We ran DFT (r2SCAN) on Lu3 O4 S3 Y1 in Amm2 and found that its mean distance from Lu to its 4 nearest neighbours is 2.217 Å. We ran DFT (r2SCAN) on a neutral Ru vacancy (next to 6 Ru, 1 Sc and 7 Sn) in ScRu3Sn2 in P-3m1 (36-atom cell, from the pure elements) and found that its defect formation energy is 0.87 eV. We ran r²SCAN-L on O(i) (q = 0) in Au1 Sc1 Si1 in P-6m2 (24-atom host supercell) (remark: doubtful: the average over energy may be far from the value at the Fermi level itself, and can even change the other way) and found that its density of states within about 0.4 eV of the Fermi level is 0.422 states/eV per atom. When Vac(Cl) (q = 0) in Cd1 Cl6 Sb1 Tl1 in P312 (27-atom host supercell) is calculated with DFT (r2SCAN) (remark: doubtful), the calculated widest gap near the Fermi level is 1.393 eV. When Sn(Ta) (q = 0) (site 1 of 2) in Sn1 Ta3 in P4/mmm (Sn-rich limit, 32-atom supercell) is calculated with DFT (r2SCAN), the defect formation energy is 1.17 eV. When Al3 Cu2 Ir2 Ru3 in P-1 is calculated with vdW-DF3-opt2, the density of states within about 0.4 eV of the Fermi level is 0.897 states/eV per atom. When the (001) surface of Rb4OBr2 in I4/mmm (8.5 Å film) is calculated with hybrid DFT (HSE06), the calculated smallest direct gap is 1.996 eV. We ran hybrid DFT (HSE06) on Ge substituting for Sn in Ba4PbSn3O12 in Im-3m (1 in 6) (remark: doubtful) and found that its calculated widest gap near the Fermi level is 1.301 eV. When Au2 Sb1(11-20) surface in P63/mmc (4.2 Å thick) is calculated with DFT (PBEsol), the work function is 4.75 eV. When In(Te) in rubidium hexachlorotellurate in I4/m (on 1 of 4 sublattice sites) is calculated with hybrid DFT (HSE06) (remark: doubtful: the k-mesh, or the interpolation on it, may be too coarse), the calculated widest gap near the Fermi level is 2.975 eV. Experimentally, undoped Rb2TeCl6 (Fm-3m) has an optical gap of 2.38 eV (300 K, diffuse reflectance). We ran DFT (PBEsol) on the (001) surface of ScIrGa2 in P21/m (4.8 Å film) and found that its calculated band gap is 0.00 eV. We ran PET-OMat-S (machine-learned potential) on Ni3 Pd1 Rh8 Ti4 in I4/mmm and found that its bulk modulus is 210 GPa.